With PET-MAD-S 1.6 (machine-learned potential), we obtain for Ra on the Ba site (site 1 of 3) in Ba₅Sb₄ [P2₁/c] (1 in 20) a substitution energy E_sub of 0.4 eV.
With HSE06 hybrid DFT, we obtain for a (112̄0)-oriented surface of Bi₂CaLi₂Na₂ [R3̄m] (4.9 Å film) an E_vac − E_VBM of 3.4 eV.
With RS-DDH, we obtain for Br on the Cl site in PdLiKCl₆ [P312] (1 in 36) a theoretical largest eigenvalue gap in the neighborhood of the Fermi level of 3.806 eV and a theoretical occupied-unoccupied gap of 3.806 eV.
Calculations on Cr on the Ti site in AlTi₂C MAX phase (1 in 16) with r2SCAN meta-GGA yield a unit-cell parameter a of 3.041 Å, a lattice parameter c of 13.62 Å, an average distance from the dopant site to its 3 nearest neighbors of 1.998 Å and a relative variation of the volume per atom of -1.668 %.
Calculations on Ru on the Cu site in CuCaO₂ [P4/mmm] (1 in 8) with r2SCAN meta-GGA (remark: doubtful) yield an average DOS within approximately ±0.4 eV of the Fermi level of 0.134 states/eV per atom, a spin polarisation of the electronic states near the Fermi level of -41.98 % and a net μ_spin per cell of 3.654 μB.
Calculations on PtSnTiSe₆ [P312] with DFT-LDA (remark: doubtful: the gap is so narrow that the bands may be crossed or inverted) yield a theoretical lowest direct bandgap of 0.188 eV.
When MoMgSr2O6 (P-1) is measured, the optical gap is 2.7 eV (at room temperature, from the onset of optical absorption). With HISS, we obtain for triclinic double perovskite MoMgSr₂O₆ a theoretical largest eigenvalue gap in the neighborhood of the Fermi level of 4.208 eV and a theoretical occupied-unoccupied gap of 4.208 eV.
With GGA-PBEsol, we obtain for La substituting for Hf (8-fold site) in Hf5Ge3 [P63/mcm] (1 in 20) an average DOS within approximately ±0.4 eV of the Fermi level of 0.529 states/eV per atom.